Simulation summary

When the barium lanthanum silicide BaLaSi$_4$ (P2/m) is calculated with DFT-PBEsol, the density is 4.735 g/cm³, the mean distance to the nearest neighbour is 2.639 Å, the lattice constant a is 4.688 Å, the lattice constant b is 4.047 Å, the lattice constant c is 7.183 Å and the β of the conventional cell is 90.09 °.
When PbHgTe2 (P3m1) is calculated with DFT (LDA) (remark: without LO-TO splitting), the highest zone-center phonon is 141 cm-1.
We ran DFT-PBEsol on Co (Fm-3m) and found that its density of states within about 0.2 eV of the Fermi level is 1.145 states/eV per atom, its mean Fermi velocity is 3.726 10⁵ m/s, its spin polarisation near the Fermi level is -73.60 %, its shear modulus (Hill average) is 118.5 GPa, its Young's modulus (Hill average) is 306.9 GPa and its elastic constant C11 is 343.1 GPa. Experiment gives it a Young's modulus of 199.7 GPa (β (fcc), 298 K) and a C11 of 225 GPa (298 K). Experiment gives Co (hcp, P63/mmc) a shear modulus of 75.8 GPa.
When C$_5$Si$_3$Ta$_2$ (R3m) is calculated with DFT-PBEsol, the volume is 12.1 Å³/atom.